{"formula": "Cu3Au-type MnNi₃", "case": "under biaxial strain of -1.6% in the (001) plane", "xc": "DFT-HSE06", "average volume per atom [Å³ per atom]": 11.4, "expt.": "unstrained MnNi3 (Pm-3m): volume = 11.60 Å³/atom (diffraction)"}
{"formula": "AlN (aluminum nitride)", "sg": "F4̄3m", "case": "-1.5% [111] uniaxial strain", "xc": "MEAM (force field)", "E_strain [meV per atom]": 1.887, "axial stress under uniaxial loading (tensile positive) [GPa]": -3.837}
{"formula": "Ca₃Sc₄O₉", "sg": "R3", "xc": "DFT-PBEsol", "remark": "without LO-TO splitting", "highest-frequency Γ mode without LO–TO splitting [cm⁻¹]": 709}
{"formula": "VZnSe₂", "sg": "P4̄m2", "case": "lattice fixed to that of VMnSe₂", "xc": "DFT (LDA)", "calculated band gap [eV]": 0.00}
{"formula": "Na₂CdSnTe₄", "sg": "I4̄", "xc": "MACE-MPA-0 (machine-learned potential)", "elastic stiffness constant C44 [GPa]": 7.98, "isotropic Poisson ratio (VRH)": 0.363, "speed of sound (longitudinal, polycrystalline) [km/s]": 2.398, "polycrystalline transverse sound velocity [km/s]": 1.112, "Debye characteristic temperature from elastic data [K]": 109.6}
{"formula": "ScCd₂BiO₆", "sg": "R3", "xc": "mBEEF", "heat of formation [eV per atom]": -1.80}
{"formula": "LaRhSi₃", "sg": "I4mm", "xc": "PET-OMAD-S (machine-learned potential)", "remark": "without LO-TO splitting", "highest-frequency Γ mode without LO–TO splitting [cm⁻¹]": 359}
{"formula": "CsRbNaAlH6", "sg": "F-43m", "case": "+1% biaxial strain in the (001) plane, other dimensions held", "xc": "DFT-PBEsol", "lowest ω_opt(Γ) (< 0 if imaginary) [cm⁻¹]": 82.26, "average ε_∞": 3.687, "orientationally averaged refractive index in the long-wavelength limit": 1.920, "birefringence Δn (n_e − n_o)": -0.003}
{"formula": "PbBi₂SnO₆", "sg": "R3", "xc": "DFT-r2SCAN", "static dielectric constant κ": 42.8}
{"formula": "CaCu₂SiO₄", "sg": "I4̄2m", "xc": "HSEsol", "elastic stiffness constant C13 [GPa]": 109.9, "elastic stiffness constant C33 [GPa]": 93.33, "elastic stiffness constant C44 [GPa]": 51.39, "isotropic Poisson ratio (VRH)": 0.375, "speed of sound (longitudinal, polycrystalline) [km/s]": 5.661, "polycrystalline transverse sound velocity [km/s]": 2.534}
{"formula": "ordered Si₀.₅Ge₀.₅", "sg": "Imm2", "case": "(001) biaxial strain, ε_∥ = -2.4%, ε_⊥ = 0", "xc": "PET-OMat-S (machine-learned potential)", "remark": "without LO-TO splitting", "highest-frequency Γ mode without LO–TO splitting [cm⁻¹]": 470, "expt.": "Si0.5Ge0.5 (diamond-type random alloy, Fd-3m): highest zone-centre phonon = 490 cm⁻¹ (film, 300 K, Raman scattering)"}
{"formula": "RuCu₄", "sg": "I4/mmm", "xc": "SG4", "average volume per atom [Å³ per atom]": 11.9}
{"formula": "Sr₂CaS₃", "sg": "P3̄m1", "xc": "DFT-PBEsol", "heat of formation [eV per atom]": -2.19}
{"formula": "AgCuBr₆", "sg": "R3̄", "xc": "SevenNet-l3i5 (machine-learned potential)", "remark": "doubtful: it relaxed to a cell whose proportions differ from the given one's by over 8%", "average volume per atom [Å³ per atom]": 28.5}
{"formula": "NiAg₇", "sg": "Fm3̄m", "xc": "EAM (force field)", "polycrystalline shear modulus in the Voigt-Reuss-Hill approximation [GPa]": 36.63, "VRH-averaged elastic modulus E [GPa]": 99.20, "elastic stiffness constant C11 [GPa]": 140.0, "elastic stiffness constant C12 [GPa]": 100.0, "elastic stiffness constant C44 [GPa]": 54.91, "isotropic Poisson ratio (VRH)": 0.354}
{"formula": "Pb₃Hg₂SeTe₄", "sg": "R3̄m", "xc": "DFT-PBEsol", "polycrystalline shear modulus in the Voigt-Reuss-Hill approximation [GPa]": 11.36, "VRH-averaged elastic modulus E [GPa]": 31.72, "elastic stiffness constant C11 [GPa]": 68.45, "elastic stiffness constant C12 [GPa]": 43.37, "elastic stiffness constant C13 [GPa]": 42.18, "elastic stiffness constant C33 [GPa]": 63.94}